With PBEsol, we obtain for orthorhombic ordered ZnTe0.5Se0.5 in Pmc21, no. 26 (remark: doubtful) a ⟨ε_∞⟩ of 8.162 and an orientationally averaged refractive index in the long-wavelength limit of 2.857. Calculations on Cs3BiSbBr9 in P3m1 with PBEsol yield a ⟨ε_∞⟩ of 4.374, an orientationally averaged refractive index in the long-wavelength limit of 2.091 and an optical birefringence (extraordinary minus ordinary) of -0.005. With PBEsol, we obtain for rock-salt LiBr in Fm-3m a ⟨ε_∞⟩ of 3.573, an orientationally averaged refractive index in the long-wavelength limit of 1.890 and an optical birefringence (extraordinary minus ordinary) of 0.000. In experiments on it, the electronic permittivity is 3.16 (293 K) and the refractive index is 1.784 (cubic, at 589 nm). With PBE, we obtain for Al2SbAs in Pmc21 (remark: doubtful) a ⟨ε_∞⟩ of 10.95 and an orientationally averaged refractive index in the long-wavelength limit of 3.309. Calculations on trigonal Mg3Si2GeN3P3 in P31m, no. 157 with r²SCAN yield a ⟨ε_∞⟩ of 6.668 and an orientationally averaged refractive index in the long-wavelength limit of 2.582. With PBE, we obtain for ilmenite TiMgO3 a ⟨ε_∞⟩ of 4.701, an orientationally averaged refractive index in the long-wavelength limit of 2.168 and an optical birefringence (extraordinary minus ordinary) of -0.305. In experiments on TiMgO3 (R-3), the refractive index is 2.19 (geikielite (hexagonal), mean index). Calculations on cubic ordered Ba0.5Sr0.5TiO3 in Fm-3m, no. 225 with PBEsol yield a ⟨ε_∞⟩ of 6.576, an orientationally averaged refractive index in the long-wavelength limit of 2.564 and an optical birefringence (extraordinary minus ordinary) of 0.000. In experiments on Ba0.5Sr0.5TiO3 (alloy, Pm-3m), the electronic permittivity is 5.37 (298 K, square of refractive index, film deposited at 0% OMR, refractive index squared) and the refractive index is 1.97 (film, at 800 nm). With r²SCAN, we obtain for monoclinic ordered YSc0.5Ga0.5N2 in Cm, no. 8 a ⟨ε_∞⟩ of 8.234 and an orientationally averaged refractive index in the long-wavelength limit of 2.869. Calculations on CaMgF4 in I41md with PBE yield a ⟨ε_∞⟩ of 2.060, an orientationally averaged refractive index in the long-wavelength limit of 1.435 and an optical birefringence (extraordinary minus ordinary) of 0.025. With PBEsol, we obtain for orthorhombic ZnCdMgS3 in C2221, no. 20 a ⟨ε_∞⟩ of 5.383 and an orientationally averaged refractive index in the long-wavelength limit of 2.320. Calculations on Cs2PtCl3F3 in Fmm2 with r²SCAN yield a ⟨ε_∞⟩ of 2.638 and an orientationally averaged refractive index in the long-wavelength limit of 1.624. With PBE, we obtain for Na2Te in I4/mmm a ⟨ε_∞⟩ of 4.325, an orientationally averaged refractive index in the long-wavelength limit of 2.080 and an optical birefringence (extraordinary minus ordinary) of -0.001. Calculations on cubic ordered Mg2Sn0.5Si0.5O4 in F-43m, no. 216 with r²SCAN yield a ⟨ε_∞⟩ of 3.164, an orientationally averaged refractive index in the long-wavelength limit of 1.779 and an optical birefringence (extraordinary minus ordinary) of 0.000. With PBEsol, we obtain for monoclinic KN3 in C2/m, no. 12 a ⟨ε_∞⟩ of 2.231 and an orientationally averaged refractive index in the long-wavelength limit of 1.494. Measurements on KN3 (I4/mcm) find an electronic permittivity of 2.3. With PBEsol, we obtain for orthorhombic SnTiO4 in Cmmm, no. 65 a ⟨ε_∞⟩ of 5.802 and an orientationally averaged refractive index in the long-wavelength limit of 2.409. Calculations on trigonal Mg3SiGe2N3P3 in P31m, no. 157 with r²SCAN yield a ⟨ε_∞⟩ of 6.937 and an orientationally averaged refractive index in the long-wavelength limit of 2.634. With PBE, we obtain for monoclinic ordered MgSn0.5Ge0.5O2 in Pm, no. 6 a ⟨ε_∞⟩ of 4.796 and an orientationally averaged refractive index in the long-wavelength limit of 2.190. Calculations on rhombohedral AlBN2 in R3m, no. 160 with PBEsol yield a ⟨ε_∞⟩ of 4.884, an orientationally averaged refractive index in the long-wavelength limit of 2.210 and an optical birefringence (extraordinary minus ordinary) of -0.014. With PBEsol, we obtain for cubic ordered KTa0.5Nb0.5O3 in Fm-3m, no. 225 a ⟨ε_∞⟩ of 5.986, an orientationally averaged refractive index in the long-wavelength limit of 2.447 and an optical birefringence (extraordinary minus ordinary) of 0.000. Measurements on KTa0.5Nb0.5O3 (alloy) find a refractive index of 2.275 (film, at 488 nm). With PBE, we obtain for xenotime YPO4 in I41/amd, no. 141 a ⟨ε_∞⟩ of 3.288, an orientationally averaged refractive index in the long-wavelength limit of 1.813 and an optical birefringence (extraordinary minus ordinary) of 0.118. As measured, it has a refractive index of 1.72 and a size of the birefringence of 0.095 (xenotime, at 589 nm). With PBE, we obtain for trigonal ZnSiN2 in P3m1, no. 156 (remark: doubtful) a ⟨ε_∞⟩ of 6.111. With LDA, we obtain for orthorhombic HgPdCs2I3Cl3 in Fmm2, no. 42 a ⟨ε_∞⟩ of 5.271 and an orientationally averaged refractive index in the long-wavelength limit of 2.296. With PBEsol, we obtain for cubic perovskite ZrSrO3 a ⟨ε_∞⟩ of 4.638, an orientationally averaged refractive index in the long-wavelength limit of 2.154 and an optical birefringence (extraordinary minus ordinary) of 0.000. Calculations on rhombohedral ordered LiTa0.5Nb0.5O3 in R3, no. 146 with PBEsol yield a ⟨ε_∞⟩ of 4.372.